Within HSE, YFeAl2 (space group Cmcm) (remark: doubtful: the run may have ended in a false, metastable or unconverged electronic or spin state; without LO-TO splitting) is found to have a highest Γ-point phonon frequency of 341 cm⁻¹.
BN (space group F-43m) (uniaxial strain ε = +2.4% along [001]) was studied in PBEsol+D3 (remark: without LO-TO splitting), where its highest Γ-point phonon frequency equals 1074 cm⁻¹. Experiment gives unstrained BN (F-43m) a highest zone-centre phonon of 1054 cm⁻¹.